r²SCAN+U fit to orders run on manganese monofluoride (MnF) in No. 139, transition: Néel finished: θCW (fit to energies of magnetic configurations) = -489 K, magnon band width W_mag (fit to spin configurations) = 62 meV, magnon velocity from energy mapping = 11.8 km/s
r²SCAN+rVV10 run on Cs3Sb2F9 in No. 164 finished: density = 4.27 g/cc, energy above the lowest-energy combination of other phases = 109 meV/atom, E_coh = 3.87 eV per atom
r²SCAN run on Cu2ZnMn2Se4 in Fmm2 finished: magnetic moment = 0.00 μB per atom
r²SCAN+U run on Fe3O2F5 in No. 5 finished: maximum local magnetic moment = 4.02 μ_B, magnetic energy difference ΔE = E_other − EFM (lowest-energy other order) = -184 meV per magnetic atom
r²SCAN run on Cs2TcF6 in P-3m1 finished: atomic volume = 18.8 Å³ per atom; vs experiment: volume = 18.66 Å³/atom (200 K, diffraction)
HSE06 run on Be4In5Ir3S16 in No. 2 finished: atomic volume = 18.8 Å³ per atom
r²SCAN+rVV10 run on Mg2NBr in No. 166 finished: calculated VBM–CBM gap = 2.83 eV
r²SCAN run on CoPd3Sn4 in No. 6 finished: maximum local magnetic moment = 1.20 μ_B, magnetization = 0.00 T, magnitude of the spin polarization at the Fermi level = 0.0 %, magnetic energy difference ΔE = E_other − EFM (lowest-energy other order) = -39 meV per magnetic atom
HSE06 run on defect chalcopyrite cadmium gallium telluride finished: calculated VBM–CBM gap = 2.01 eV
r²SCAN+rVV10 run on Al2O2ClF in No. 11 finished: formation energy from the elements = -3.08 eV per atom
r²SCAN run on SrLa3InAl7 in No. 160 finished: formation energy from the elements = -0.48 eV per atom
r²SCAN run on LuCoC in No. 131 finished: maximum local magnetic moment = 1.26 μ_B, magnitude of the spin polarization at the Fermi level = 0.0 %
r²SCAN run on Sr2Ca5N10 in No. 12 finished: calculated VBM–CBM gap = 0.00 eV
r²SCAN+rVV10 run on In2SnTe4 in C2/c finished: atomic volume = 34.4 Å³ per atom
r²SCAN+rVV10 run on RbNaO in No. 62 finished: atomic volume = 17.2 Å³ per atom
r²SCAN run on MnRhZn in No. 123 finished: maximum local magnetic moment = 3.93 μ_B, magnetization = 0.00 T, magnitude of the spin polarization at the Fermi level = 0.0 %, magnetic energy difference ΔE = E_other − EFM (lowest-energy other order) = -13 meV per magnetic atom